First-principles data

According to GGA-PBE, KO$_6$ScSn$_2$ (P4/mmm) has a lattice constant a of 4.033 Å, a lattice constant c of 8.136 Å, a density of 5.238 g/cm³ and a mean distance to the nearest neighbour of 2.176 Å. At the GGA-PBEsol level, Cu$_2$O (Pn-3m) shows a lattice constant a of 4.221 Å, a density of 6.319 g/cm³ and a mean distance to the nearest neighbour of 1.828 Å. As measured, Cu2O (Pn-3m) has a = 4.273 Å (cubic cuprite, single crystal, 300 K, single-crystal synchrotron XRD) and a density of 6 g/cm³ (293 to 298 K). According to GGA-PBE, Co$_3$Mo$_3$Ta$_2$ (Amm2) (at 6 GPa) has a lattice constant a of 4.345 Å, a lattice constant b of 5.173 Å, a lattice constant c of 10.06 Å, a density of 12.14 g/cm³, a mean distance to the nearest neighbour of 2.563 Å and a shortest distance from Ta to its first shell of neighbours of 2.556 Å. At the GGA-PBE level, Ni$_3$PdSi$_4$ (Pm) ((100) in-plane biaxial strain of +0.75%) shows a lattice constant a of 5.281 Å, a lattice constant b of 3.397 Å, a lattice constant c of 5.831 Å, a density of 6.268 g/cm³, a mean distance to the nearest neighbour of 2.328 Å and a shortest distance from Si to its first shell of neighbours of 2.262 Å. According to GGA-PBE, C$_3$Nb$_2$TaV (R3m) has a lattice constant a of 3.107 Å, a lattice constant c of 29.89 Å, a density of 9.044 g/cm³ and a mean distance to the nearest neighbour of 2.157 Å. According to LDA, ordered Ga$_{1.5}$Al$_{1.5}$NP$_2$ (Cm) ((010) in-plane biaxial strain of +0.8%) has a lattice constant a of 13.44 Å, a lattice constant b of 3.583 Å, a lattice constant c of 8.687 Å, a density of 3.655 g/cm³, a mean distance to the nearest neighbour of 2.101 Å and a shortest distance from P to its first shell of neighbours of 2.252 Å. According to GGA-PBE, FHZr$_2$ (P-4m2) (at 6 GPa) has a lattice constant a of 3.199 Å, a lattice constant c of 5.447 Å, a density of 6.031 g/cm³, a mean distance to the nearest neighbour of 2.042 Å and a mean distance from the Zr site to its 2 nearest neighbours of 1.979 Å. At the GGA-PBEsol level, ordered Al$_{0.25}$Ga$_{0.75}$P (P-43m) shows a lattice constant a of 5.446 Å, a density of 3.702 g/cm³, a mean distance to the nearest neighbour of 2.358 Å, a shortest distance from P to its first shell of neighbours of 2.357 Å and a longest distance from P to its first shell of neighbours of 2.361 Å. According to r²SCAN, ordered Sn$_{0.1}$Si$_{0.4}$Ge$_{0.5}$ (Imm2) has a lattice constant a of 3.995 Å, a lattice constant b of 19.99 Å, a lattice constant c of 5.655 Å, a density of 4.369 g/cm³, a mean distance to the nearest neighbour of 2.417 Å and a shortest distance from Si to its first shell of neighbours of 2.395 Å. At the GGA-PBEsol level, VCoSi (Pnma) (-3% biaxial strain in the (001) plane) shows a lattice constant a of 5.715 Å, a lattice constant b of 3.414 Å, a lattice constant c of 6.918 Å, a density of 6.788 g/cm³, a mean distance to the nearest neighbour of 2.282 Å and a shortest distance from Co to its first shell of neighbours of 2.207 Å. In experiments on VCoSi (Pnma), a = 5.954, b = 3.596, c = 6.856 Å (293 K, diffraction, on the paper's own axes). According to GGA-PBE, hexagonal BaSe$_3$Zr (P6$_3$/mmc) has a lattice constant a of 7.214 Å, a lattice constant c of 6.425 Å, a density of 5.339 g/cm³ and a mean distance to the nearest neighbour of 2.878 Å. At the GGA-PBEsol level, ordered W$_{0.75}$Mo$_{0.25}$O$_3$ (P4mm) (at 4 GPa) shows a lattice constant a of 7.487 Å, a lattice constant c of 3.889 Å, a density of 6.394 g/cm³ and a mean distance to the nearest neighbour of 1.822 Å.